[r2SCAN+rVV10] Bi₇NbSb₂₄S₄₈ [Cm]: V/N = 24.7 Å^3/atom
[DFT (r2SCAN)] BaNd₂CuO₅ [P4/mbm]: V/N = 14.6 Å^3/atom [experiment: volume 14.49 Å³/atom (diffraction)]
[DFT (r2SCAN)] Zr₄SiTe₂ [I4/mcm]: V/N = 22.4 Å^3/atom
[DFT (r2SCAN)] double perovskite Ba₂MnMoO₆: V/N = 13.7 Å^3/atom [experiment: volume 13.62 Å³/atom (diffraction)]